formula	symmetry	case	method	remark	calculated VBM–CBM gap [eV]	measured
RuRh<sub>2</sub>In<sub>3</sub>	#139	I4/mmm atomic arrangement with 56% mixed pairs	GGA-PBEsol	-	0.00	-
KBaP	#216	-1.2% (110) biaxial strain	GW (G0W0@r2SCAN)	-	2.01	-
VMo<sub>2</sub>NbO<sub>8</sub>	#10	+1% (100) biaxial strain	r²SCAN	-	0.00	-
La<sub>2</sub>AgAs<sub>2</sub>O	#12	ε_[001] = -0.8%, uniaxial	GAM	-	0.21	-
scheelite-type BaWO<sub>4</sub>	#88	initialized in the C2/c phase	HSE	doubtful: a label or description may not fit the structure that was computed	6.23	-
TaCoNi2	Amm2	-	WC	-	0.00	-
LuPO4	I41/amd	on the lattice of LuSbO4	DD-PBE0	-	7.09	-
Cu<sub>2</sub>SrSe<sub>2</sub>	#164	-	HSE03	-	1.57	-
TaNb<sub>2</sub>MoCo<sub>8</sub>	#156	under 2.5 GPa	PBEsol+DMFT	-	0.00	-
Sc4AuAg2Cd	R-3m	-	WC	-	0.00	-
Mg<sub>2</sub>SeS	#115	ε_[100] = -3%, uniaxial	DD-r2SCANH	-	4.60	-
C<sub>26</sub>H<sub>12</sub>Br<sub>4</sub>FeO<sub>2</sub>S<sub>12</sub>	#15	+1% (001) biaxial strain	LDA	-	0.00	-
Zr<sub>2</sub>Hf<sub>2</sub>S<sub>7</sub>Se	#8	under 8 GPa	AM05	-	0.00	-
KAg2AsO4	I222	-	r²SCAN	-	0.60	-
cubic Ag7O12Pr	Im-3, cubic	+1.5% [110] uniaxial strain	r²SCAN	4f levels left out	0.00	-
Pt<sub>9</sub>AuSn<sub>2</sub>	#123	+2% (001) biaxial strain	v2-sregTM	-	0.00	-
HfZr<sub>2</sub>Pt<sub>4</sub>Ge<sub>2</sub>Si<sub>2</sub>	#71	-	HSE	-	0.00	-
NiO	#166	-	PBEsol+U	-	3.50	band gap 4.0 eV (powder, O K-edge x-ray emission and absorption)
GeSiO<sub>4</sub>	#20	+1.5% (010) biaxial strain	GW (G0W0@PBE)	-	7.47	-
Pb<sub>3</sub>WO<sub>6</sub>	#225	under 6 GPa	HSE03	-	0.56	-
Tl<sub>3</sub>AgH<sub>4</sub>	#44	-	N12-SX	-	0.34	-
V<sub>3</sub>Te	#121	-	GGA-PBEsol	-	0.00	-
TiMo<sub>3</sub>S<sub>6</sub>Te<sub>2</sub>	#156	-	LDA	-	0.00	-
Sc<sub>3</sub>O<sub>4</sub>Br	#123	-	r²SCAN	-	2.11	-